Computed values

Compound & Symmetry & System & Theory & Remark & Result & experimental value \\
\hline
WMoSeTe3 & Pmm2 & Br substituting for Te (site 1 of 3), 1 in 12 & rev-vdW-DF2 & - & calculated widest gap near the Fermi level 0.349 eV; calculated gap between filled and empty levels 0.000 eV & - \\
Cd5S3Se2 & Cm & - & r2SCAN & - & calculated widest gap near the Fermi level 1.196 eV; calculated gap between filled and empty levels 1.196 eV & - \\
monoclinic Ga2S3 & - & Bi at the S position (site 2 of 3), 1 in every 18 substituted & DD-RSH-CAM & doubtful: a hybrid seldom loses a moment, so this one has probably kept a false state from its start & calculated widest gap near the Fermi level 1.150 eV; calculated gap between filled and empty levels 0.000 eV; net spin moment of the cell 0.000 μB; largest spin moment on one atom 0.000 μB & undoped Ga2S3 (Cc): band gap = 3.2 eV \\
Na2In2SiS6 & No. 9 & neutral Na-site vacancy (5-fold site), calculated in a cell of 44 atoms & HISS & - & calculated widest gap near the Fermi level 2.149 eV; calculated gap between filled and empty levels 1.716 eV; net spin moment of the cell 1 μB; largest spin moment on one atom 0.412 μB & undoped Na2In2SiS6 (monoclinic, Cc): band gap = 3.27 eV \\
ferroelectric orthorhombic HfO2 & - & Sn at the Hf position, 1 in every 8 substituted & r2SCAN & - & calculated widest gap near the Fermi level 4.438 eV; calculated gap between filled and empty levels 4.438 eV & undoped HfO2 (monoclinic, P21/c): band gap = 5.8 eV \\
MgC5P2H16O9Cl2 & No. 2 & - & DSH & - & calculated widest gap near the Fermi level 8.946 eV; calculated gap between filled and empty levels 8.946 eV & - \\
cristobalite-like GeSe2 & No. 122 & Mg at the Ge position, 25% Mg-doped & GW (G0W0 from r2SCAN) & - & calculated widest gap near the Fermi level 1.802 eV; calculated gap between filled and empty levels 1.802 eV & undoped GeSe2 (amorphous): optical gap = 2.2 eV (optical absorption) \\
Rb2PdBr4Cl2 & No. 139 & neutral Pd on the Br site, calculated in a cell of 36 atoms & HSE06 & - & calculated widest gap near the Fermi level 0.536 eV; calculated gap between filled and empty levels 0.000 eV & - \\
HfSn2GeO8 & Cm & - & HSE06 & - & calculated widest gap near the Fermi level 4.236 eV; calculated gap between filled and empty levels 4.236 eV & - \\
YInGeS4 & No. 4 & Sc at the Y position, 1 in every 4 substituted & evGW0@PBEsol & - & calculated widest gap near the Fermi level 2.757 eV; calculated gap between filled and empty levels 2.757 eV & - \\
LiScAs2O7 & C2 & S substituting for O (site 1 of 4), 1 in 21 & HSE06 & - & calculated widest gap near the Fermi level 5.095 eV; calculated gap between filled and empty levels 5.095 eV & - \\
NaMnBi & No. 129 & - & MS-B86bl & - & calculated widest gap near the Fermi level 0.525 eV; calculated gap between filled and empty levels 0.525 eV & - \\
Al3N2P & I-4m2 & - & HSE06 & - & calculated widest gap near the Fermi level 0.918 eV; calculated gap between filled and empty levels 0.918 eV & - \\
ilmenite-type MgGeO3 & R-3 & Ru substituting for Mg, 1 in 8 & optB88-vdW & doubtful & calculated widest gap near the Fermi level 2.851 eV & undoped MgGeO3 (Pbca): optical gap = 5.68 eV (polycrystal, 295 K, diffuse reflectance) \\
Ba3VO5 & No. 140 & neutral Ba interstitial, calculated in a cell of 36 atoms & PBE0 & doubtful & calculated widest gap near the Fermi level 2.530 eV; calculated gap between filled and empty levels 2.530 eV & - \\
ordered Sr0.75Ca0.25HfO3 & No. 6 & Sn at the Hf position (site 1 of 2), 1 in every 8 substituted & HSE06 & - & calculated widest gap near the Fermi level 6.088 eV; calculated gap between filled and empty levels 6.088 eV & - \\